| Formula | Space group | System | Method | Result | expt. |
|---|---|---|---|---|---|
| rhombohedral sodium manganese vanadium oxide (Na2Mn3VO8) | R-3m | - | PBEsol | ρ 4.325 g/cm³; average nearest-neighbor distance 1.970 Å; lattice parameter a 5.939 Å; unit cell dimension c 14.70 Å; Na-site bond length averaged over the 4 nearest neighbours 2.118 Å | - |
| rhombohedral titanium niobium carbide (TiNbC2) | R-3m | - | PBEsol | ρ 6.535 g/cm³; average nearest-neighbor distance 2.179 Å; lattice parameter a 3.096 Å; unit cell dimension c 15.13 Å; Nb-site bond length averaged over the 6 nearest neighbours 2.205 Å | - |
| TiSSe | P-6m2 | P-6m2 order with 50% unlike pairs | PBE+D3(BJ) | ρ 4.489 g/cm³; average nearest-neighbor distance 2.480 Å; lattice parameter a 3.381 Å; unit cell dimension c 23.75 Å | - |
| cesium silver bismuth bromide double perovskite | - | -1.6% isotropic strain within the (001) plane | PBEsol | ρ 5.140 g/cm³; average nearest-neighbor distance 2.967 Å; shortest Cs–X distance (X in the first shell) 3.892 Å; maximum first-shell Cs–neighbour separation r_max 3.949 Å; strain component in the direction normal to (001) 1.235 % | - |
| CuPt-ordered Al0.5Ga0.5As | R3m | - | PBE | ρ 4.329 g/cm³; average nearest-neighbor distance 2.484 Å | - |
| orthorhombic intermetallic CoPt2Cu | Pmmm | - | PBE | ρ 15.54 g/cm³; average nearest-neighbor distance 2.656 Å; lattice parameter a 2.741 Å; b 3.641 Å; unit cell dimension c 5.490 Å; Cu-site bond length averaged over the 12 nearest neighbours 2.693 Å | - |
| chalcopyrite magnesium silicon arsenide | I-42d | - | PBE | ρ 3.486 g/cm³; average nearest-neighbor distance 2.449 Å; lattice parameter a 5.967 Å; unit cell dimension c 10.82 Å; Mg-site bond length averaged over the 4 nearest neighbours 2.638 Å | a = 5.908, c = 10.6 Å |
| B20 CoSi | P213 | -0.5% biaxial strain in the (001) plane | PBEsol | ρ 6.832 g/cm³; average nearest-neighbor distance 2.301 Å; shortest Si–X distance (X in the first shell) 2.301 Å; maximum first-shell Si–neighbour separation r_max 2.725 Å; strain component in the direction normal to (001) 0.403 % | unstrained CoSi (P213): density = 6.58 g/cm³ |
| trigonal lithium platinum carbide (Li2PtC2) | P-3m1 | - | PBE | ρ 5.681 g/cm³; average nearest-neighbor distance 1.822 Å; lattice parameter a 3.886 Å; unit cell dimension c 5.208 Å; Li-site bond length averaged over the 9 nearest neighbours 2.614 Å | - |
| IrTe2 | P-3m1 | - | PBE | ρ 9.853 g/cm³; average nearest-neighbor distance 2.670 Å; lattice parameter a 3.975 Å; unit cell dimension c 5.510 Å; Ir-site bond length averaged over the 6 nearest neighbours 2.670 Å | density = 10.3 g/cm³ (X-ray density), a = 3.93 Å (CdI2 type) |
| Fe4N | Pm-3m | +1% uniaxial strain along [001] | PBEsol | ρ 7.744 g/cm³; average lateral strain -0.239 % | unstrained Fe4N (roaldite, γ', Pm-3m): density = 7.21 g/cm³ |
| monoclinic scandium aluminum gallium nitride (ScAlGa2N4) | Pm | - | PBEsol | ρ 4.696 g/cm³; average nearest-neighbor distance 1.929 Å; lattice parameter a 5.173 Å; b 3.240 Å; unit cell dimension c 5.642 Å; lattice angle β of the conventional cell 90.11 deg | - |